Computed values

Crystal; Symmetry; Case; Theory; ΔEf [eV/atom]; expt.
CsZnAlF6; Pnma; -; DFT (r2SCAN); -3.34; -
Hg2AuAlSe4; I-42m; -; r²SCAN+rVV10; -0.38; -
AcMgGa2; Pnma; -; DFT (PBEsol); -0.50; -
orthorhombic Bi2SiO5; Cmc21; -; r²SCAN+rVV10; -2.04; -
Dy2Pt9Ge3; C2/c; -; DFT (r2SCAN); -0.84; -
MnAlSi; I4mm; -; DFT (r2SCAN); -0.28; -
La2HfN3; Immm; -; DFT (r2SCAN); -1.55; -
BiAsO4; I41/a; -; hybrid DFT (HSE06); -1.29; BiAsO4 (phase not stated): formation enthalpy = -795.21 kJ/mol (298.15 K)
Zn2SbI; I-42d; -; r²SCAN+rVV10; -0.24; -
Th2C; Fd-3m; -; DFT (r2SCAN); -0.25; -
Mn2Ni; Immm; -; DFT (r2SCAN); -0.20; -
Cu19Sn16; P1; -; DFT (r2SCAN); 0.02; -
HgGeB4C16N16; P-3m1; -; HSE06+D3; 0.40; -
Cr3Si4; I4/mmm; -; DFT (PBEsol); -0.25; -
Y15IrSi16; Cmm2; -; DFT (r2SCAN); -0.81; -
Na3WN3; Cc; -; hybrid DFT (HSE06); -0.44; formation enthalpy = -358.7 kJ/mol (high-temperature calorimetry)
MgCdZn2Te4; I-42m; -; r²SCAN+rVV10; -0.64; -
Ba3Ta4O12; Im-3m; -; DFT (r2SCAN); -3.21; -
Co7Pt3; C2/m; -; DFT (r2SCAN); -0.08; -
GaTi4N3; P63/mmc; -; DFT (PBEsol); -1.65; -
Sm2W3Si4; P21/c; -; DFT (r2SCAN); -0.48; -
LiCuCO3; Ibca; -; DFT (r2SCAN); -1.44; -
Be8Cd7PbGe16P32; I-4; -; HSEsol; -0.16; -
Sr3GaGe3; Imm2; -; r²SCAN+rVV10; -0.68; -
NaCuTe; P4/nmm; -; r²SCAN+rVV10; -0.57; -
Cs2TiW3O12; R-3m; -; DFT (r2SCAN); -2.56; -
Ba8HfGe7O24; P1; spin-paired calculation; hybrid DFT (HSE06); -2.46; -
BaCdAsF; P4/nmm; -; r²SCAN+rVV10; -2.12; -
BaIn4; I4/mmm; -; r²SCAN+rVV10; -0.52; -
Ruddlesden–Popper Li2SrTa2O7; Cmcm; -; DFT (r2SCAN); -3.06; -
Pd3Se2; R32; -; DFT (r2SCAN); -0.30; -
Lu2CdSe4; Fd-3m; -; r²SCAN+rVV10; -1.71; -